Simulation summary

At the PET-OMat-S+D3(BJ) (machine-learned potential) level, YCuSe2 (No. 14) (biaxially strained by -3% in the (100) plane) shows an E(ε) − E(0) of 16.64 meV per atom and a ⟨σ_∥⟩ (tension positive) of -4.539 GPa.
At the SevenNet-0 (machine-learned potential) level, LaRuSi (No. 129) shows a mean atomic volume of 21.4 Å³ per atom. In the lab, it shows a volume of 20.92 Å³/atom (diffraction).
According to DFT-LDA, Bi3SbS2Te4 (No. 8) (applied [100]–[010] shear of +1.12%) has an avg. NN distance r_NN of 2.888 Å, a shortest S–neighbor distance in the first coordination shell of 2.589 Å and a first-shell S bond distance (max.) of 3.177 Å.
According to r2SCAN meta-GGA, cubic calcium zirconate (No. 221) (external pressure of 3 GPa) has a calculated E_gap of 3.94 eV.
At the DFT (PBE) level, Cd3Hg3Se2Te4 (No. 156) shows a formation enthalpy of -0.33 eV per atom.
According to DFT (PBEsol), Hf2ZrNb2N5 (No. 71) (biaxially strained by +2.25% in the (001) plane) has a D(E) averaged from about 0.2 eV below to about 0.2 eV above E_F of 0.463 states/eV per atom, an E(ε) − E(0) of 17.69 meV per atom and a ⟨σ_∥⟩ (tension positive) of 10.85 GPa.
According to HSE03, KMoS2 (P-1) (-1% uniaxial strain along [100]) has a calculated minimum direct band gap of 1.322 eV.
According to DFT (PBE), HfZrS4 (No. 115) has a mean atomic volume of 20.6 Å³ per atom.